Computed values

| Formula | Space group | Case | experiment | Theory | Remark | Result |
|---|---|---|---|---|---|---|
| Lu4ZrTi3O14 | R-3m | - | - | HSE06 hybrid DFT | - | computed bandgap energy 4.29 eV |
| Fr3K2AgSb2 | R-3m, no. 166 | - | - | r2SCAN meta-GGA | - | bulk modulus B_0 15 GPa |
| RhPtGa4 | P4/mmm, no. 123 | - | - | OFR2 | - | electronic DOS in a window of about ±0.4 eV centered on the Fermi energy 0.442 states/eV per atom |
| Pb3TiSn2O9 | P3m1, no. 156 | point defect Bi_Pb (site 3 of 3), 1 in every 6 substituted | - | HSE06 hybrid DFT | - | computed largest energy gap near the Fermi level 3.318 eV; computed energy of the lowest unoccupied state relative to the highest occupied state 0.000 eV |
| Hg3ZnTe4 | R3m, no. 160 | - | - | HSE06 hybrid DFT | doubtful: it includes the strain energy of another functional's geometry | formation energy from the elements -0.35 eV per atom |
| Ca2SCl2 | R-3m | sheet, 2 layers | - | sX-LDA | - | computed minimum direct band gap 4.981 eV |
| orthorhombic inverse perovskite Sr3SiO (100) | - | 3.5 Å thick layer | bulk Sr3SiO (Pnma): band gap 0.84 eV (powder, diffuse reflectance) | HSE06 hybrid DFT | - | computed minimum direct band gap 0.443 eV |
| AuAg | Pmma, no. 51 | - | - | EAM (force field) | - | average volume per atom 16.9 Å^3/atom |
| ScAl4As3Se3 | Pmm2, no. 25 | - | - | rMS-RPBEl | - | mixing enthalpy with respect to Pmm2 Al5As3Se3 and Pmm2 Sc5As3Se3 55.84 meV/atom |
| WB4 | P6_3/mmc, no. 194 | - | - | TPSS | - | electronic DOS in a window of about ±0.4 eV centered on the Fermi energy 0.105 states/eV per atom |
| BaPdI4O12 | P1, no. 1 | point defect V_O^0 (site 4 of 12), 36-atom cell, μ_i = μ_i(pure element) | - | r2SCAN meta-GGA | - | E_f 1.77 eV |
| InGa2P2Sb | Cm, no. 8 | point defect P_In^0, 36 atoms/cell | - | B3LYP | - | computed largest energy gap near the Fermi level 1.089 eV; computed energy of the lowest unoccupied state relative to the highest occupied state 1.089 eV |
| Hf5Te4 | I4/m, no. 87 | point defect Sn_Hf (13-fold site), 1 in every 15 substituted | - | r²SCAN+rVV10+SOC | doubtful: it includes the strain energy of another functional's geometry | ΔE_sub 2.06 eV |
| MnSe | Pmm2 | Cr substituting for Mn (7-fold site), 1 in 12 | - | SevenNet-0 (machine-learned potential) | doubtful: the cells may differ in a second way, such as a distortion that only some of them made, so their differences needn't come from the stated change | ΔE_sub -0.59 eV |
| BaMnCO3F2 | P6_3/m, no. 176 | point defect H_O, 1 in every 18 substituted | - | HSE06 hybrid DFT | - | unit cell dimension a 4.901 Å; c 10.19 Å; average distance from the dopant site to its nearest neighbor 1.080 Å; relative change in mean atomic volume -0.089 % |
| La2CrAl3 | P6_3/mmc, no. 194 | point defect W_Cr, 1 in every 6 substituted | - | r²SCAN+rVV10 | - | electronic DOS in a window of about ±0.4 eV centered on the Fermi energy 0.588 states/eV per atom; spin polarisation in the vicinity of the Fermi level -3.44 %; M_tot per cell 15.26 Bohr magnetons; highest spin moment of any atom 3.684 Bohr magnetons |
| Y3Au3Ag3In2Ga | Imm2, no. 44 | - | - | r2SCAN meta-GGA | - | average volume per atom 20.5 Å^3/atom |
| K2PtSb2 | Cmcm, no. 63 | - | - | mBEEF | - | computed bandgap energy 0.50 eV |
| Ac4SiGeI4 | P2/m, no. 10 | - | - | TASK | doubtful | average electron effective mass 0.55 m_0 |
| PdNiSn4 | P4/mmm, no. 123 | - | - | DFT-LDA | - | electronic DOS in a window of about ±0.4 eV centered on the Fermi energy 0.422 states/eV per atom |
| LiAg3Lu4Te8 | P-3m1, no. 164 | - | - | SCAN+rVV10 | - | average volume per atom 27.1 Å^3/atom |
| fluorite-type PtSn2 | - | point defect Ag_Sn, 1 in every 16 substituted | - | r2SCAN meta-GGA | - | unit cell dimension a 6.452 Å; average of the 4 shortest interatomic distances from the doping site 2.879 Å; relative change in mean atomic volume -1.517 % |
| BaLaCuS3 | Pnma | Zn substituting for Cu, 1 in 8 | - | r2SCAN meta-GGA | - | unit cell dimension a 11.37 Å; b lattice parameter 4.236 Å; c 11.87 Å; average of the 4 shortest interatomic distances from the doping site 2.348 Å; relative change in mean atomic volume 0.192 % |
| Ti2V3C4 (001) | C2/m, no. 12 | 6.3 Å thick layer | - | HISS | - | electronic DOS in a window of about ±0.2 eV centered on the Fermi energy 0.402 states/eV per atom |